DFT results

PBE gives MgCaSrBaSi₂O₈ (space group P3m1) (ε_[0001] = +3%, uniaxial) a volume of 13.4 Å³/atom.
PBE predicts that KNbO3 (space group C2/m) has a volume of 16.3 Å³/atom. In the lab, KNbO3 (P4mm) shows a volume of 12.98 Å³/atom (diffraction).
r2SCAN gives SnCd₈SiGe₂ (space group I4/mmm) a volume of 23.8 Å³/atom.
PET-OMat-S (machine-learned potential) predicts that VBiMgO₅ (space group P2₁/c) ((001) in-plane biaxial strain of +0.8%) has a volume of 14.7 Å³/atom.
PET-OMat-S (machine-learned potential) gives antimony (Sb) (space group P6₃/mmc) a volume of 30.6 Å³/atom. As measured, Sb (P63/mmc) has a volume of 25.11 Å³/atom (diffraction).
LDA predicts that InGaSeTe (space group P-6m2) has a volume of 28.9 Å³/atom.
PBEsol gives Cd5MgS3Se3 (space group P3m1) a volume of 26.0 Å³/atom.
rSCAN predicts that In₂YN₃ (space group P3̄m1) has a volume of 13.3 Å³/atom.
SevenNet-0 (machine-learned potential) predicts that PdNi (space group R3̄m) has a volume of 13.3 Å³/atom.
MACE-MPA-0 (machine-learned potential) predicts that Rb4RhAuC4 (space group P-3m1) has a volume of 26.7 Å³/atom.
r2SCAN gives pyrite-type palladium diantimonide a volume of 23.1 Å³/atom. Experiment gives it a volume of 22.51 Å³/atom (diffraction).
PBEsol gives Hf₂YKS₆ (space group Amm2) a volume of 24.1 Å³/atom.
PBE gives ordered GeS₀.₇₅Se₀.₂₅ (space group R3̄m) (1.5 GPa) a volume of 20.2 Å³/atom.
PBEsol predicts that CsCl-type ruthenium monosilicide (space group Pm3̄m) has a volume of 12.3 Å³/atom.
PBEsol gives Pb3Sn3S5Se (space group Cm) (-1.5% biaxial strain in the (001) plane) a volume of 24.8 Å³/atom.
PBE predicts that SnSiO4 (space group P2) has a volume of 15.1 Å³/atom.
PBE predicts that cubic gallium nitride (8 GPa) has a volume of 11.4 Å³/atom. As measured, GaN (P63mc) at ambient pressure has a volume of 11.52 Å³/atom (diffraction).
r2SCAN gives Al3In (space group Pm-3m) a volume of 18.4 Å³/atom.
PET-MAD-S 1.6 (machine-learned potential) predicts that In₄CuAg (space group I422) (ε_[001] = +1%, uniaxial) has a volume of 21.0 Å³/atom.
PBEsol gives Al₂InP₂As (space group P3m1) a volume of 22.8 Å³/atom.
r2SCAN gives Hg₂La (space group P6/mmm) a volume of 26.6 Å³/atom. When it is measured, the volume is 25.83 Å³/atom (diffraction).
PBEsol predicts that InYBa₂Se₅ (space group Cmc2₁) has a volume of 28.9 Å³/atom. In the lab, it shows a volume of 29.37 Å³/atom (153 K, diffraction).
PBE predicts that nickel chromite (NiCr₂O₄) (space group Fd3̄m) has a volume of 10.4 Å³/atom. In the lab, it shows a volume of 10.24 Å³/atom (302 K, diffraction).
PBE gives 4H-silicon carbide (space group P6₃mc) ((0001) in-plane biaxial strain of +2%) a volume of 10.9 Å³/atom. Experiment gives unstrained SiC (R3m) a volume of 10.36 Å³/atom (diffraction).